Computed values

Ag3Zr2 in I4/mmm, niobium-on-zirconium substitution, 1 in 10; DFT (PBEsol); ΔE_sub: 0.8 eV
(100)-oriented Ni3Ta2 surface in P4/nmm, 6.3 Å film; DFT (PBEsol); surface energy γ: 3.2 J/m^2
CsSrBr3 (cesium strontium bromide) in R-3, neutral xenon in an interstitial position, 30-atom cell; DD-r2SCANH; theoretical widest gap in the density of states around EF: 7.346 eV; theoretical energy gap between occupied and unoccupied states: 7.346 eV
Ga2B4As3Sb3 in P3m1, beryllium-on-boron substitution (site 3 of 4), 1 in 12; hybrid DFT (HSE06) (remark: doubtful: it includes the strain energy of another functional's geometry); ΔE_sub: 0.1 eV
Au3CuIn in Pmmn, (100) surface, 8.3 Å film; r2SCAN+SOC; work function φ: 4.6 eV
In2Sc2K4PO7 in Cm, close pair; HSE12s; theoretical widest gap in the density of states around EF: 2.367 eV; theoretical energy gap between occupied and unoccupied states: 2.367 eV
MoZnF6 in C2/m, two-dimensional (2D) nanosheet, 1 layer; rVV10; VBM depth below vacuum: 6.4 eV
MoNbSi2C4 in P3m1; hybrid DFT (HSE06); mean density of states in a window of roughly ±0.4 eV centred on EF: 0.330 states/eV per atom
InZn3Hf2 in Fmmm, neutral indium-on-hafnium antisite defect (next to 2 Hf, 2 In and 10 Zn), 36-atom cell, from the pure elements; vdW-DF3-opt2 (remark: doubtful: it includes the strain energy of another functional's geometry); energy of formation: 1.1 eV
(100)-oriented Sn2CaK2S4 surface in C2/m, 6.5 Å film; hybrid DFT (HSE06); conduction band minimum below the vacuum level: 2.3 eV
(11-20)-oriented ordered Hg0.2Zn0.8S0.4Te0.6 surface in R3m, 6.2 Å film; hybrid DFT (HSE06); VBM depth below vacuum: 5.9 eV
K2RhF6 in P-3m1; DFT (PBEsol); net magnetization: 0.1 μB/atom
TiMo2Al8 in Cm, W substituting for Mo (next to 12 Al), 1 in 10; r2SCAN+rVV10 (remark: doubtful: it includes the strain energy of another functional's geometry); ΔE_sub: 0.6 eV
cubic manganese(III) oxide; r2SCAN+rVV10; highest spin moment of any atom: 3.562 μB; vs expt.: Mn2O3 (Pbca): ordered moment = 3.3 μB (for Mn, 2 K, neutron powder diffraction)
Zn3Cu2Hf3 in P-62m, neutral xenon in an interstitial position, 24-atom cell; DFT (PBEsol); mean density of states in a window of roughly ±0.4 eV centred on EF: 0.583 states/eV per atom
Ni3Au2PdCo in Imm2; DFT (PBEsol); mean density of states in a window of roughly ±0.4 eV centred on EF: 1.292 states/eV per atom; spin polarisation near the Fermi level: -58.96 %; highest spin moment of any atom: 1.847 μB; energy relative to the composition-weighted average of CoPd3Ni3 and CoAu3Ni3 in their Imm2 forms: 0.778 meV per atom
(010)-oriented Ga2SSeTe surface in Cm, 5.8 Å film; DFT (PBEsol); conduction band minimum below the vacuum level: 4.1 eV
LaYP2 in P4/mmm, neutral P vacancy (next to 2 La and 4 Y), 32-atom cell, from the pure elements; hybrid DFT (HSE06) (remark: doubtful: it includes the strain energy of another functional's geometry); energy of formation: 3.3 eV
austenite (iron), substitutional antimony atom, 1 in 27; DFT-LDA (remark: doubtful: it includes the strain energy of another functional's geometry); ΔE_sub: -0.4 eV
Ti4CoPd in P4/mmm, (110) surface, 8.5 Å film; DFT (r2SCAN); mean density of states in a window of roughly ±0.2 eV centred on EF: 0.912 states/eV per atom; spin polarisation near the Fermi level: 5.82 %; highest spin moment of any atom: 1.304 μB
InCu8Mg3 in Cm, lithium-on-copper substitution (site 1 of 4), 1 in 24; hybrid DFT (HSE06); mean density of states in a window of roughly ±0.4 eV centred on EF: 0.328 states/eV per atom
WIr2Al, (110) film, about 10 Å thick, with Ag for the outermost Al; hybrid DFT (HSE06); mean density of states in a window of roughly ±0.2 eV centred on EF: 0.411 states/eV per atom
TaTcIrAl in F-43m, (110) surface, 10.9 Å film; DFT (r2SCAN); surface energy γ: 2.9 J/m^2
LiSr4B3N6 in Im-3m; hybrid DFT (HSE06); theoretical bandgap: 3.2 eV